Simulation summary

Ti2AgCu in P4mm by GGA-PBE -> minimum optical phonon frequency ω_min at the Γ point (imaginary modes negative) 144.0 cm-1
MgZnS2 in P4/mmm, on the lattice of MgZnSe2 by optB88-vdW (remark: doubtful) -> D(E) averaged from about 0.2 eV below to about 0.2 eV above EF 0.068 states/eV per atom
WMoO6 in I4/mmm by HSE06@PBE -> computed VBM–CBM gap 1.83 eV
YGaAlN3 in Cm by mBJ -> computed VBM–CBM gap 3.47 eV
Bi2RuFeO6 in C2/m by GGA-PBEsol -> D(E) averaged from about 0.2 eV below to about 0.2 eV above EF 0.620 states/eV per atom, spin polarisation near the Fermi level -30.48 %, maximum local spin moment 3.228 μ_B
ZnIn2SnO6 in P-6m2 by r2SCAN+rVV10 (remark: doubtful: it includes the strain energy of another functional's geometry) -> formation energy from the elements -1.71 eV/atom
SrZrO3 in Cmcm by HSE -> computed minimum direct energy gap 5.165 eV
WMo2 in P-3m1, +1.5% uniaxial strain along [0001] by EAM (force field) -> mean atomic volume 15.9 Å³ per atom
CrVO4 in Cmmm by GGA-PBE -> unit-cell edge length a 6.360 Å, cell length b 6.432 Å, c-axis lattice parameter 2.882 Å, D_calc 4.702 g/cm³, ⟨dNN⟩ 1.916 Å, smallest first-neighbour distance of oxygen 1.911 Å
Te2GeO6 in P21/c, +1% uniaxial strain along [001] by CHGNet 0.3.0 (machine-learned potential) -> mean atomic volume 15.8 Å³ per atom; vs lab value: unstrained Te2GeO6 (P21/c): volume = 14.81 Å³/atom (293 K, diffraction)
CSi4 in R-3m by revTPSS -> D(E) averaged from about 0.2 eV below to about 0.2 eV above EF 0.164 states/eV per atom
antimony telluride (Sb2Te3) in R-3m, -0.75% uniaxial strain along [11-20] by PBE+D3(BJ) -> mean atomic volume 31.4 Å³ per atom; vs lab value: unstrained Sb2Te3 (R-3m): volume = 31.24 Å³/atom (diffraction)
MgCu2S2Se in P3m1 by GGA-PBEsol -> formation energy from the elements -0.50 eV/atom
InAlPAs in Pmm2 by r2SCAN0 -> computed VBM–CBM gap 2.52 eV
cinnabar-type mercury telluride by PET-MAD-S 1.6 (machine-learned potential) (remark: without LO-TO splitting) -> maximum zone-center phonon frequency (no LO-TO splitting) 181 cm-1; vs lab value: HgTe (zinc blende, F-43m): highest zone-centre phonon = 116 cm⁻¹ (film, 1.5 K, resonant Raman scattering)
GaAl6P7 in R3m, +2% uniaxial strain along [1-100] by GGA-PBEsol -> mean atomic volume 20.6 Å³ per atom
W4S5Se3 in Pm, Pm order with 35% unlike pairs by GW (G0W0@PBE) -> computed minimum direct energy gap 1.543 eV
Sr2HfTiO6 in Amm2, +2.4% shear strain between [001] and [100] by GGA-PBE (remark: doubtful) -> mh* (harmonic average over directions) 1.348 m₀
Co7Ir3 in P3m1 by PET-OMat-S (machine-learned potential) (remark: without LO-TO splitting) -> maximum zone-center phonon frequency (no LO-TO splitting) 279 cm-1
CaPt5 in P6/mmm by LAK (remark: doubtful: it includes the strain energy of another functional's geometry) -> formation energy from the elements -0.60 eV/atom
AlInSiGeO7 in P1 by MACE-MPA-0 (machine-learned potential) -> formation energy from the elements -2.40 eV/atom
AgBiCl4, sheet, on the lattice of NaBiCl4 by GGA-PBEsol -> electron affinity 4.67 eV
InGaS2 in R3m by MACE-MPA-0+D3(BJ) (machine-learned potential) -> formation energy from the elements -0.65 eV/atom
In2AlP3 in I-4m2 by HSE -> computed minimum direct energy gap 2.003 eV
Sb2SeTe2, sheet by HSE -> computed VBM–CBM gap 1.10 eV
Ga2AlP3 in P3m1, +1.2% biaxial strain in the (0001) plane by MACE-MPA-0+D3(BJ) (machine-learned potential) -> energy difference ΔE with respect to the unstrained lattice 3.321 meV atom⁻¹, average in-plane stress (tensile positive) 2.170 GPa
carbon (C), sheet, +1.2% biaxial strain in its plane by AIREBO (force field) (remark: without LO-TO splitting) -> maximum zone-center phonon frequency (no LO-TO splitting) 1662 cm-1
GeSi4 in R-3m, -0.5% biaxial strain in the (0001) plane by Tersoff (force field) -> mean atomic volume 20.4 Å³ per atom
copper (Cu) by GGA-PBE -> D_calc 8.791 g/cm³, ⟨dNN⟩ 2.570 Å, unit-cell edge length a 3.635 Å, shortest Cu nearest-neighbor distance 2.570 Å; vs lab value: density = 8.93 g/cm³ (fcc), a = 3.615 Å (ccp)
trigonal tellurium, -4.5% uniaxial strain along [1-100], other dimensions held by LDA -> energy difference ΔE with respect to the unstrained lattice 14.32 meV atom⁻¹, σ_uniaxial (tensile > 0) -3.443 GPa
β-LaSc3B4O12, -3% uniaxial strain along [1-100] by HSE -> computed minimum direct energy gap 6.591 eV
CoZnO2 in R-3m, started as R-3m by r²SCAN (remark: not the ground state) -> magnetic moment per atom 0.75 μ_B/atom